{"formula": "rhombohedral B2AsSb", "sg": "R3m", "case": "ε_biax = +2.4% in the (0001) plane", "xc": "HSE", "calculated smallest direct gap [eV]": 1.663}
{"formula": "rhombohedral V2CAl", "sg": "R-3m", "xc": "SevenNet-0 (machine-learned potential)", "shear modulus (Hill average) [GPa]": 51.28, "Young's modulus (Hill average) [GPa]": 139.9, "elastic constant C11 [GPa]": 236.2, "elastic constant C12 [GPa]": 125.5, "elastic constant C13 [GPa]": 134.8, "elastic constant C33 [GPa]": 289.3, "lab value": "V2CAl (211 MAX phase, P63/mmc): Young's modulus 283 GPa; V2CAl (P63/mmc): shear modulus 116 GPa (polycrystal, ultrasonic speeds of sound)"}
{"formula": "tetragonal Rh2TiNb3", "sg": "P4mm", "xc": "PET-OMat-S (machine-learned potential)", "remark": "without LO-TO splitting", "highest zone-center phonon [cm-1]": 282}
{"formula": "WRh2Cu", "sg": "Fmmm", "xc": "HSE", "density of states within about 0.4 eV of the Fermi level [states/eV per atom]": 0.342}
{"formula": "tetragonal ordered Sn0.1Ge0.9", "sg": "I-4m2", "xc": "MACE-MPA-0 (machine-learned potential)", "formation energy [eV/atom]": 0.02}
{"formula": "rhombohedral ordered In0.375Ga0.625P0.25As0.75", "sg": "R3m", "case": "pressure: 1 GPa", "xc": "r²SCAN", "volume [Å³/atom]": 23.9}
{"formula": "tetragonal AuRaSeF", "sg": "P4/nmm", "case": "at the lattice parameters of RaAuSF", "xc": "HSE12s", "calculated smallest direct gap [eV]": 1.262}
{"formula": "monoclinic LiNa3Rb2H6", "sg": "C2", "xc": "r²SCAN", "mean electronic relative permittivity": 2.832, "long-wavelength refractive index (mean over directions)": 1.683}